DFT results

indium gallium aluminum phosphide (In2GaAl2P5) in I-4m2, [110], [001] shear strain component = +2.25% / BLYP / calculated direct band gap: 1.013 eV
Ag10PtAu in Fmmm / HSE06 / mean atomic volume: 17 Å³/atom
lanthanum gallium oxide (LaGaO3) in P6_3/mmc / AM05 / mean atomic volume: 14 Å³/atom; vs measured: LaGaO3 (Pnma): volume 11.78 Å³/atom (diffraction)
intermetallic PdPtIn2 in Fm-3m / BEEF-vdW / bulk modulus B0: 112 GPa
tin lead germanide (SnPbGe2) in P3m1 / HISS / calculated energy gap: 0.0 eV
Ti2N2O in I4/mmm / M06-2X / calculated energy gap: 4.7 eV
Mg2PbGeAs4 in I-4 / r²SCAN+D3(BJ) / mean atomic volume: 26 Å³/atom
HfAg2BaSe3S in P1 / r²SCAN / heat of formation: -1.2 eV per atom
Zn3CdAl2P2N8 in P1 / PET-MAD-S 1.6 (machine-learned potential) (remark: without LO-TO splitting) / ω_max(Γ): 956 cm⁻¹
Cd3Hg3Se5Te in P3m1, -0.5% biaxial strain in the (10-10) plane / HSE06 / calculated energy gap: 0.0 eV
Zn4S2SeTe in I-42m / PET-MAD-S 1.6 (machine-learned potential) / shear modulus (VRH average): 30.13 GPa / Hill-averaged Young's modulus: 77.87 GPa / elastic stiffness constant C11: 88.07 GPa / elastic stiffness constant C12: 49.44 GPa / elastic stiffness constant C13: 49.88 GPa / elastic stiffness constant C33: 87.80 GPa
manganese platinum fluoride (MnPtF6) in R-3, +3% axial strain in the [11-20] direction / PET-OMat-S (machine-learned potential) / mean atomic volume: 15 Å³/atom; vs measured: unstrained MnPtF6 (R-3): volume 13.30 Å³/atom (diffraction)
indium manganese vanadium hydride (InMnVH6) in P312 / LDA / magnetization M: 0.0 μB per atom
Ga2Ag2Ir2TiHf in P-4m2 / PBEsol / density of electronic states g(E) within roughly 0.2 eV on either side of the Fermi level: 0.682 states/eV per atom / shear modulus (VRH average): 27.74 GPa / Hill-averaged Young's modulus: 79.19 GPa / elastic stiffness constant C11: 238.6 GPa / elastic stiffness constant C12: 125.3 GPa / elastic stiffness constant C13: 180.0 GPa
Sc6As2PS3 in C2/m / AM05 / calculated energy gap: 0.0 eV
copper indium gallium oxide (Cu2InGaO4) in C2/m / PBEsol+U / electron effective mass: 0.33 m_0
intermetallic LiZrPdGa in F-43m / PBEsol+SOC / directional harmonic mean hole mass ⟨1/mh*⟩⁻¹: 0.739 m_0
Ni4GeSi in P4/mmm / PBEsol / heat of formation: -0.3 eV per atom
L12 Al3Y / WC / calculated energy gap: 0.0 eV
intermetallic Pt2Pd in Fmmm / HSE06 / calculated energy gap: 0.0 eV
lanthanum yttrium oxide (LaYO3) in P2_1/m / HSE06 / calculated direct band gap: 4.314 eV
ceria (CeO2), +0.75% axial strain in the [001] direction / PET-OMat-S+D3(BJ) (machine-learned potential) / mean atomic volume: 13 Å³/atom; vs measured: unstrained CeO2 (Fm-3m): volume 13.19 Å³/atom (295 K, diffraction)
lithium zirconium selenide (LiZrSe2) in P-3m1, +1.5% [0001] uniaxial strain, lateral dimensions fixed / r²SCAN / lowest Γ-point phonon frequency excluding acoustic modes (imaginary reported as negative): 141.1 cm⁻¹
intermetallic Co4NiPtGa6 in I4/mmm / PBEsol (remark: doubtful: the cell and its end members may not have kept one structure) / ΔE_mix vs. P4/mmm Co2NiGa3 and P4/mmm Co2PtGa3: -0.587 meV atom⁻¹